DFT results

With r2SCAN meta-GGA, we obtain for HfAuZn in P63/mmc a cell volume per atom of 17.9 Å^3/atom.
In experiments on HgAgPS4 (Pc), the band gap is 2.63 eV (optical band gap). With HSE06 hybrid DFT, we obtain for monoclinic HgAgPS4 in No. 7 a calculated minimum direct energy gap of 2.60 eV.
With r2SCAN+rVV10, at 0 K, by one route, we obtain for orthorhombic NbO2Br in No. 40 a spontaneous polarization Ps of 35.4 μC/cm².
With r2SCAN, of the electrons alone, at long wavelengths, we obtain for rhombohedral W2LaCsO8 in No. 148 a refractive index (RI) of 1.716 and a birefringence δ of 0.053.
With r2SCAN meta-GGA, we obtain for monoclinic CuAg2AsS4 in No. 7 a formation energy from the elements of -0.19 eV/atom.
With r2SCAN+rVV10, we obtain for tetragonal CsSb2Br7 in No. 139 a cell volume per atom of 34.4 Å^3/atom.
Calculations on rhombohedral Mg5Ca7Te4O24 in No. 146 with r2SCAN meta-GGA yield a density of 4.63 g/cm³ and an energy relative to competing phases of 35 meV atom⁻¹.
With r2SCAN meta-GGA, we obtain for rhombohedral AgKCl2 in No. 166 an εs of 7.3.
With r2SCAN+rVV10, from the Fermi surface, we obtain for hexagonal PdLaH4 in No. 174 an average unscreened plasma frequency of 3.33 eV.
With r2SCAN+rVV10, from the optical spectrum, we obtain for KIn2C4 in P6/mmm a free-carrier plasma energy of 3.46 eV.
Calculations on orthorhombic PdKRbTe2 in No. 59 with r2SCAN, of the electrons alone, at long wavelengths yield a birefringence δ of 1.307 and a refractive index (RI) of 2.617.
Calculations on tetragonal Ni2ScB2C in No. 139 with r2SCAN meta-GGA yield a magnetization M of 0.00 μ_B/atom.